Q: What does PBEsol give for VAu (space group P4/nmm, No. 129)?
A: The softest optical mode frequency at q = 0 (negative if unstable) is 98.63 cm-1.

Q: What does PET-OMat-S+D3(BJ) (machine-learned potential) give for MgZnS₂ (space group Pmn2₁, No. 31)?
A: The average κ_L at 300 K is 7.075 W/(m·K) and the directionally averaged lattice thermal conductivity at 300 K without isotope scattering is 7.246 W/(m·K).

Q: What does PET-OMat-S (machine-learned potential) give for MgTiF₆ (space group R-3, No. 148) (remark: doubtful: this method may have relaxed the cell to another structure than the given one)?
A: The average volume per atom is 14.7 Å³/atom.

Q: What does SCAN give for NaMgAuF₆ (space group P312, No. 149)?
A: The average volume per atom is 13.0 Å³/atom.

Q: What does r2SCAN give for Pb₅SSe₂Te₂ (space group I4mm, No. 107)?
A: The formation energy is -0.58 eV per atom.

Task: estimate the PBEsol result for Sc₂ZnGa (space group P4/mmm, No. 123).
Answer: room-temperature resistivity 22.2 micro-ohm cm

Q: What does vdW-DF3-opt1 give for SnSe₃ (space group P4/mmm, No. 123) (remark: without LO-TO splitting)?
A: The highest-frequency Γ mode without LO–TO splitting is 172 cm-1.

Task: estimate the HSE06 result for ZrMnCo₃Cu (space group R3m, No. 160).
Answer: computed energy band gap 0.00 eV

Q: What does PBEsol give for InGe (space group P4/mmm, No. 123)?
A: The softest optical mode frequency at q = 0 (negative if unstable) is 69.11 cm-1.

Task: estimate the HSE06 result for Zn₄Sn₃GeN₈ (space group P1, No. 1) (10 GPa).
Answer: unit-cell edge length a 5.290 Å, lattice constant b 5.648 Å, unit-cell edge length c 6.541 Å, D_calc 6.816 g/cm³, avg. NN distance r_NN 1.951 Å and shortest Ge–neighbor distance in the first coordination shell 1.840 Å

Task: estimate the PBEsol result for KTlAg₄Nb₂S₈ (space group Pm, No. 6).
Answer: D_calc 4.327 g/cm³, avg. NN distance r_NN 2.462 Å, unit-cell edge length a 5.868 Å, lattice constant b 8.209 Å, unit-cell edge length c 9.132 Å and conventional-cell β 102.9 deg

Q: What does AM05 give for In₂Ga₂PSb₃ (space group P3m1, No. 156)?
A: The computed energy band gap is 0.00 eV.

Q: What does PBEsol give for CoPtF₆ (space group R-3, No. 148) (+1.6% biaxial strain parallel to (10-10))?
A: The largest atomic spin magnetic moment is 2.589 μB, the E_strain is 1.673 meV per atom and the average in-plane normal stress (+ tensile, − compressive) is 1.351 GPa.

Q: What does PBEsol give for CdP₂ (space group P6₃/mmc, No. 194)?
A: The average volume per atom is 20.5 Å³/atom.
When CdP2 (Pna21) is measured, the volume is 23.07 Å³/atom (diffraction).

Task: estimate the LDA result for HfCdZn4 (space group P4/mmm).
Answer: DOS within ~0.2 eV of E_F 0.319 states/eV per atom

Task: estimate the LDA result for CrMn2Pt (space group P4/mmm) (remark: doubtful).
Answer: average volume per atom 11.8 Å³/atom

Q: What does OFR2 give for Zr₃Pt₂RhZn₃ (space group P-62m, No. 189) (remark: doubtful: it includes the strain energy of another functional's geometry)?
A: The formation energy is -0.77 eV per atom.

Task: estimate the PBEsol result for ZnV₂O₆ (space group C2, No. 5).
Answer: softest optical mode frequency at q = 0 (negative if unstable) 54.55 cm-1 and mean long-wavelength refractive index 2.147

Q: What does r2SCAN+D3(BJ) give for Sc₂GeS₄ (space group R-3m, No. 166)?
A: The formation energy is -0.97 eV per atom.

Q: What does r2SCAN give for In₂Ga₂AsP₃ (space group P3m1, No. 156)?
A: The D_calc is 4.724 g/cm³, the avg. NN distance r_NN is 2.446 Å, the unit-cell edge length a is 4.035 Å, the unit-cell edge length c is 13.39 Å and the ⟨d_NN⟩ (Ga site, 4-fold coordination) is 2.432 Å.

Task: estimate the WC result for TiNbRu₃Ga (space group Amm2, No. 38).
Answer: computed energy band gap 0.00 eV

Q: What does MACE-MPA-0 (machine-learned potential) give for ZrScV₁₀ (space group C2/m, No. 12)?
A: The softest optical mode frequency at q = 0 (negative if unstable) is 84.90 cm-1.

Q: What does BEEF-vdW give for MnSe₂ (space group P6₃/mmc, No. 194) (remark: not the ground state)?
A: The net magnetic moment μ is 1.00 μB per atom.
As measured, MnSe2 (P-3m1) has a saturation moment per atom of 1.3 μB (monolayer, film, approximate, MBE-grown on GaSe-seeded GaAs).

Task: estimate the r2SCAN result for W₆MoRh (space group Cmmm, No. 65).
Answer: computed energy band gap 0.00 eV

Task: estimate the r2SCAN+rVV10 result for Lu₂RhNi₃ (space group R-3m, No. 166).
Answer: DOS within ~0.2 eV of E_F 0.865 states/eV per atom

Q: What does CHGNet 0.3.0 (machine-learned potential) give for Ga5N3As2 (space group R3m) (-1% biaxial strain in the (10-10) plane) (remark: without LO-TO splitting)?
A: The highest-frequency Γ mode without LO–TO splitting is 509 cm-1.

Task: estimate the r2SCAN+SOC result for AgAuSe₂ (space group C2/m, No. 12).
Answer: formation energy -0.14 eV per atom

Task: estimate the SevenNet-0 (machine-learned potential) result for Ag₂Ga₂SeSTe₂ (space group P1, No. 1).
Answer: average volume per atom 27.7 Å³/atom

Task: estimate the HSE06 result for ZnPbBiSb (space group Cc, No. 9).
Answer: average volume per atom 34.6 Å³/atom

Task: estimate the PBEsol result for LaY2NC2 (space group P-3m1) (+2% biaxial strain in the (0001) plane).
Answer: average volume per atom 17.0 Å³/atom

Task: estimate the PET-OMAD-S (machine-learned potential) result for ZrSi₃Ge₄ (space group R3m, No. 160) (remark: without LO-TO splitting).
Answer: highest-frequency Γ mode without LO–TO splitting 384 cm-1

Task: estimate the SG4 result for Ca₆AlPbO₂ (space group Fm-3m, No. 225).
Answer: computed energy band gap 0.00 eV